Compound, Symmetry, System, Theory, Remark, Result, measured
MnB₂, P6/mmm, "neutral nitrogen at an interstitial site (Nᵢ), 24-atom cell", PBE, not the ground state, density of states within about 0.4 eV of the Fermi energy 0.442 states/eV per atom; spin polarization P close to the Fermi level -0.81 %; net magnetic moment of the simulation cell (spin only) 12.41 Bohr magnetons; largest atomic spin magnetic moment 1.957 Bohr magnetons, -
C, R-3m, "2D sheet, 5 layers", r2SCAN+rVV10, -, cleavage energy 0.36 J m-2, -
TiPdSi2, Pmn21, "(100) surface, 3.9 Å film", PBE, doubtful: it includes the strain energy of another functional's geometry, surface energy 1.20 J m-2, -
ZnCd₅W₂N₈, P1, -, r2SCAN, -, volume per atom 14.9 Å^3/atom, -
Ca3Ag3AsP2, P-62m, -, r2SCAN+rVV10, -, ΔH_f -0.88 eV/atom, -
NbVN2, P3m1, "(11-20) surface, 7.8 Å film", PBE, -, electron work function 3.88 eV, -
SnO2, Pbca, "(010) surface, 14.5 Å film", r2SCAN, -, E_vac − E_CBM 6.50 eV, "SnO2 (rutile, P42/mnm): electron affinity 4.5 eV (approximate, from conduction band minimum versus vacuum)"
wurtzite AlAs (10-10) surface, -, 14.0 Å film, PBE, -, E_vac − E_CBM 3.83 eV, AlAs (F-43m): electron affinity 3.5 eV (approximate value)
IrSn₂, Fm-3m, -, PBE, -, density of states within about 0.4 eV of the Fermi energy 0.443 states/eV per atom, -
GaSe, C2/m, "sheet, 1 layer", PET-MAD-S 1.6+D3(BJ) (machine-learned potential), -, cleavage energy 0.24 J m-2, -
YCI, -, "Cl substituting for C in a sheet, 25% Cl", optB86b-vdW, -, density of states within about 0.4 eV of the Fermi energy 0.274 states/eV per atom, -
Mo₃VS₇Se, P3m1, -, rev-vdW-DF2, -, ΔH_f -0.99 eV/atom, -
InGe₂BiSe₅, P3m1, -, rev-vdW-DF2, -, lattice parameter a 4.009 Å; c 16.48 Å, -
MgZnGe₂O₆, C2/c, -, HSE06@PBE, -, theoretical band gap 4.28 eV, -
hexagonal HgO, -, "neutral vacancy on the oxygen sublattice (VO), under -0.75% of biaxial strain in the (0001) plane, 24-atom cell", PBE+D3(BJ), -, theoretical widest band gap in the vicinity of the Fermi level 1.437 eV; theoretical occupied-unoccupied gap 1.437 eV, undoped HgO (Pnma): band gap 2.2 eV (at an unstated temperature)
NaLaCd₄P₄ (100) surface, P2/m, 7.0 Å film, PBEsol, -, E_vac − E_CBM 3.36 eV, -
TiPd2Te4Se2, P3m1, "sheet, 2 layers", PBE+D3(BJ), doubtful, electron work function 5.34 eV, -
Ba₂TiSnO₆, Amm2, "neutral tin-on-titanium antisite (SnTi), 40-atom cell", PBEsol, -, theoretical widest band gap in the vicinity of the Fermi level 2.353 eV; theoretical occupied-unoccupied gap 2.353 eV, -
ZrTaN₂ (010) surface, C2/m, 6.1 Å film, LDA, -, electron work function 3.53 eV, -
HfZrO₄ (010) surface, Pmmn, 5.4 Å film, PBE, -, ionization potential 4.85 eV, -
α-TeO₂ (100) surface, -, 9.6 Å film, MACE-MPA-0 (machine-learned potential), -, surface energy 0.37 J m-2, -
tetradymite-type Sb₂SeTe₂, -, "2D sheet, 1 layer", PBE+D3(BJ), -, ΔH_f -0.11 eV/atom, -
ZrN, P63/mmc, "neutral H interstitial, 36-atom cell", SCAN, -, density of states within about 0.4 eV of the Fermi energy 0.243 states/eV per atom, -
Na₂Li₂InVO₆, Cm, -, SCAN, -, theoretical band gap 2.87 eV, -
KInTe₂ (101) surface, I4/mcm, 8.5 Å film, AM05, -, E_vac − E_CBM 3.22 eV, -
Fe₃Co (100) surface, Pmma, 5.9 Å film, MEAM (force field), -, surface energy 2.39 J m-2, -
TaNbAsP (100) surface, Imm2, 10.1 Å film, PW91, -, theoretical band gap 0.00 eV, -
YSi₂TaO₈, I-4m2, "neutral vacancy on the oxygen sublattice (VO) (site 2 of 2), 36-atom cell, from the pure elements", MACE-MPA-0+D3(BJ) (machine-learned potential), -, defect formation energy 5.13 eV, -
SnSSe, -, "As substituting for Se in a sheet, 14.3% As", HSE06, "doubtful: the k-mesh, or the interpolation on it, may be too coarse", electron work function 6.21 eV, -
Ag₂InGaSe₄, I-4, "neutral indium-on-silver antisite (InAg) (site 2 of 2), 32-atom cell, from the pure elements", PET-OMat-S+D3(BJ) (machine-learned potential), -, defect formation energy 0.52 eV, -
Ta2Nb2BC, P-3m1, "(10-10) surface, 8.1 Å film", LDA, -, density of states within about 0.2 eV of the Fermi energy 0.805 states/eV per atom, -
Cu2O, Pn-3m, "Zn substituting for Cu, 1 in 32", mBJ, -, theoretical widest band gap in the vicinity of the Fermi level 0.600 eV; theoretical occupied-unoccupied gap 0.000 eV, undoped Cu2O (Pn-3m): band gap 2.16 eV